Simulation summary

vdW-DF-cx gives neutral Ga_Al (site 1 of 4) in Ga3Al4As6Sb [Imm2] (28-atom supercell, referenced to the pure elements) (remark: doubtful: it includes the strain energy of another functional's geometry) a formation energy of 0.3 eV.
revTPSS gives neutral V_O in SrFeO6I [P312] (cell size N_atoms = 27) (remark: not the ground state) a total spin moment per cell of 3 μB and a largest atomic spin magnetic moment of 1.006 μB.
HSEsol predicts that P_N (next to 6 Hf) in Hf3ZrCN2 [R3m] (1-in-8 replacement) has a density of states within about 0.4 eV of the Fermi energy of 0.355 states/eV per atom.
r²SCAN+SOC gives the Mo3N2 (10-11) surface [R-3c] (8.3 Å slab) a workfunction of 4.0 eV.
PET-OMat-S (machine-learned potential) gives neutral V_Ag in AgIn4 [I4/mmm] (25-atom supercell, Ag-rich conditions) a formation energy of 0.0 eV.
rVV10 gives a two-dimensional structure of ordered Hf0.8Zr0.2Se1.6Te0.4 [Cm] (1 monolayer) a density of states within about 0.2 eV of the Fermi energy of 0.156 states/eV per atom.
optB88-vdW predicts that neutral Sr_i in ordered Sr0.5Ca0.5MoO4 [I-4m2] (cell size N_atoms = 36) has a total spin moment per cell of 0.001 μB and a largest atomic spin magnetic moment of 0.000 μB.
In experiments on Ca2CuO3 (Immm), a = 3.259, b = 3.779, c = 12.239 Å (diffraction, on the paper's own axes). DFT (r2SCAN) gives Ca2CuO3 [Immm] a cell length a of 3.248 Å, a unit cell dimension b of 3.786 Å and a c-axis lattice parameter of 12.09 Å.
DFT (r2SCAN) predicts that the YPtPdIn (110) surface [F-43m] (11.8 Å slab) has a workfunction of 3.6 eV.
DFT-PBEsol gives Ni_Ag in chalcopyrite AgGaS2 (1-in-8 replacement) a computed energy gap between occupied and unoccupied states of 0.043 eV.
r²SCAN+SOC gives the HfAuIn (110) surface [I4/mmm] (4.8 Å slab) (remark: doubtful: it includes the strain energy of another functional's geometry) a surface formation energy of 1.2 J/m².
DFT (r2SCAN) predicts that a neutral N vacancy (3-fold site) in NaHCN2 [Pbcm] (40-atom cell, from the pure elements) has a formation energy of 3.0 eV.
hybrid DFT (HSE06) predicts that the Ca2Rh6B (111) surface [Fm-3m] (4.7 Å slab) has a workfunction of 3.6 eV.
DFT (LDA) predicts that Ti7Cu3Al4 [P4mm] has a density of states within about 0.4 eV of the Fermi energy of 0.979 states/eV per atom.
DFT (r2SCAN) gives neutral V_O (site 2 of 3) in KLaFe2O6 [P4/mmm] (cell size N_atoms = 40) a density of states within about 0.4 eV of the Fermi energy of 0.178 states/eV per atom, a spin polarisation in the vicinity of the Fermi level of 11.35 %, a total spin moment per cell of 33.84 μB and a largest atomic spin magnetic moment of 3.612 μB.
CHGNet 0.3.0 (machine-learned potential) gives the ScVO3 (0001) surface [R-3] (9.3 Å slab) a surface formation energy of 0.8 J/m².